Calculated properties

r²SCAN gives CdZnSn2GeTe3Se2 [P3m1] a compression modulus of 40 GPa.
r²SCAN gives Sn6Ge [P42/ncm] a compression modulus of 42 GPa.
r²SCAN gives F3 H1 Mn2 [P2$_1$/c] a compression modulus of 75 GPa.
r2SCAN+rVV10 gives HgIn4P5 [I-4] a compression modulus of 68 GPa.
r2SCAN+U predicts that Ac2CuO4 [P4/nmm] has a compression modulus of 132 GPa.
r²SCAN gives Al3 S6 Si1 [P$\bar{6}$] a compression modulus of 27 GPa.
r2SCAN+D4 predicts that I7 Nb3 S1 [C2/m] has a compression modulus of 16 GPa.
Measurements on As4S4 (P21/c) find a bulk modulus of 8.1 GPa (energy-dispersive X-ray diffraction). r2SCAN+rVV10 predicts that As4S4 [I-42m] has a compression modulus of 11 GPa.